Simulation summary

Within HSE06, ZrIrAuAl (F$\bar{4}$3m, cubic) (remark: without LO-TO splitting) is found to have a highest optical phonon frequency at Γ of 236 cm⁻¹.

Within r²SCAN+rVV10, Pb2SiC3 (P3m1) (remark: doubtful: it includes the strain energy of another functional's geometry) is found to have an enthalpy of formation of 1.14 eV per atom.

Within PBEsol, MgRuRhSi (F$\bar{4}$3m, cubic) (remark: without LO-TO splitting) is found to have a highest optical phonon frequency at Γ of 367 cm⁻¹.

WRh$_4$ (I4/mmm, tetragonal) was studied in PBEsol, where its mean atomic volume equals 14.0 Å³/atom.

Ag$_2$Pd$_3$Zn (P4/mmm, tetragonal) was studied in N12, where its lowest optical phonon frequency at Γ (imaginary shown as negative) equals 106.0 cm⁻¹.

Within r2SCAN, Sc2MgSi2 (P4/mbm) is found to have an electrical resistivity at 300 K of 29.3 uOhm cm.

Within r2SCAN, MgSn (P$\bar{6}$m2, hexagonal) is found to have a density of 4.934 g/cm3, an average nearest-neighbor distance ⟨d$_{NN}$⟩ of 3.118 Å, an a of 3.380 Å, a c lattice constant of 4.865 Å and an average nearest-neighbor distance at the 12-coordinate Mg site of 3.249 Å.

gamma-tellurium dioxide (uniaxial strain ∥ [100]: -1.2%) was studied in PBEsol, where its calculated minimum direct band gap equals 3.018 eV. Experimentally, unstrained TeO2 (alpha-TeO2 (paratellurite), P41212) has a smallest direct gap of 3.79 eV (powder, diffuse reflectance spectroscopy).

cotunnite-type zirconia (Pnma, orthorhombic) was studied in HSE06+BSE, where its n(589 nm) with excitonic effects equals 2.474. In experiments on ZrO2 (phase not stated), the refractive index is 2.2 (mean index).

Within r2SCAN, CuGaI$_4$ (I$\bar{4}$, tetragonal) (pressure: 2 GPa) (remark: without LO-TO splitting) is found to have a highest optical phonon frequency at Γ of 219 cm⁻¹.

SnPSe (Immm) was studied in r2SCAN, where its enthalpy of formation equals 0.02 eV per atom.

Within LDA, silver gallium selenide (Pmn2$_1$, orthorhombic) is found to have a DOS within ~0.2 eV of E$_F$ of 0.065 states/eV per atom.

Na$_2$MgGeTe$_4$ (I$\bar{4}$2m, tetragonal) was studied in PBEsol, where its enthalpy of formation equals -0.58 eV per atom.

ordered AlP$_{0.6}$Sb$_{0.4}$ (R3m, rhombohedral) was studied in PET-OMAD-S (machine-learned potential), where its Voigt–Reuss–Hill shear modulus equals 32.10 GPa, its modulus of elasticity (Hill average) equals 83.03 GPa, its elastic stiffness c11 equals 110.5 GPa, its elastic stiffness c12 equals 46.11 GPa, its elastic stiffness c13 equals 39.36 GPa and its elastic stiffness c33 equals 133.0 GPa.

Within HSE12s, YFeAl$_2$ (Cmcm, orthorhombic) (remark: doubtful: the cell isn't fully relaxed) is found to have a DOS within ~0.2 eV of E$_F$ of 0.449 states/eV per atom, a spin polarization around the Fermi energy of -38.03 % and a largest on-site spin moment of 3.443 μ_B.

Within PBEsol+D3, titanite-type CaAlSiO$_4$F is found to have a mean atomic volume of 10.6 Å³/atom. Experimentally, it has a volume of 10.76 Å³/atom (diffraction).

Within r2SCAN, D022 Pd$_3$In (uniaxial strain ∥ [110]: +2.25%) is found to have an avg. transverse strain ε$_T$ of -0.856 %.

graphite (C) (P63/mmc) (+1.2% shear strain between [11-20] and [0001]) was studied in rVV10, where its lowest optical phonon frequency at Γ (imaginary shown as negative) equals 44.69 cm⁻¹.

Within vdW-DF-cx, InGaAlP$_3$ (P3m1, trigonal) is found to have a mean atomic volume of 22.1 Å³/atom.

La3SbBiAs (C2/c) (at 1 GPa) was studied in PBEsol (remark: without LO-TO splitting), where its highest optical phonon frequency at Γ equals 152 cm⁻¹.

MnZn$_{12}$ (Im$\bar{3}$, cubic) (in the unit cell of MnAl$_{12}$) was studied in HSE06, where its calculated VBM–CBM gap equals 0.00 eV.

Within r²SCAN+SOC, Pd$_2$CuSn (I4/mmm, tetragonal) is found to have a calculated VBM–CBM gap of 0.00 eV.

CaAl2Si2-type BaCd$_2$As$_2$ (P$\bar{3}$m1, trigonal) (pressure: 2 GPa) was studied in r²SCANh, where its calculated VBM–CBM gap equals 1.27 eV. Experiment gives BaCd2As2 (P-3m1) at ambient pressure a band gap of 0.73 eV (powder, photoluminescence).

Within r²SCANh, Ag$_2$SiS$_3$ (Cc, monoclinic) (pressure: 4 GPa) is found to have a calculated minimum direct band gap of 2.798 eV.

Within HSE06, Ag$_2$ZnSiS$_2$Te$_2$ (Fmm2, orthorhombic) is found to have a mean atomic volume of 25.4 Å³/atom.

Within HSE06, NiCu$_2$ (I4/mmm, tetragonal) (in the unit cell of NiAu$_2$) is found to have a calculated VBM–CBM gap of 0.00 eV.

Within r²SCAN+rVV10, Cd$_2$BeS$_2$Te (I$\bar{4}$m2, tetragonal) is found to have a mean atomic volume of 23.7 Å³/atom.

Within PET-MAD-S 1.6+D3(BJ) (machine-learned potential), LaSO (Cmce, orthorhombic) is found to have an orientation-averaged phonon thermal conductivity at 300 K of 8.510 W/(m·K) and a mean κ$_{lat}$ of the monoisotopic crystal at T = 300 K of 8.525 W/(m·K).

SrAgNiZn (R3m, rhombohedral) was studied in PBEsol, where its DOS within ~0.2 eV of E$_F$ equals 0.531 states/eV per atom, its average v$_F$ equals 4.965 10⁵ m/s, its Voigt–Reuss–Hill shear modulus equals 18.86 GPa, its modulus of elasticity (Hill average) equals 50.94 GPa, its elastic stiffness c11 equals 121.1 GPa and its elastic stiffness c12 equals 78.37 GPa.

Hf$_5$TiS$_6$ (P$\bar{6}$2m, hexagonal) ((0001) biaxial strain, ε$_∥$ = +2%, ε$_⊥$ = 0) was studied in PET-OMAD-S (machine-learned potential), where its lowest optical phonon frequency at Γ (imaginary shown as negative) equals 113.0 cm⁻¹.

Within r2SCAN, TiTaCr4 (F-43m) (+2% biaxial strain in the (110) plane, other dimensions held) (remark: without LO-TO splitting) is found to have a highest optical phonon frequency at Γ of 389 cm⁻¹.

Mg$_2$La$_2$CuAgP$_4$ (Cm, monoclinic) was studied in r²SCAN+rVV10, where its enthalpy of formation equals -1.05 eV per atom.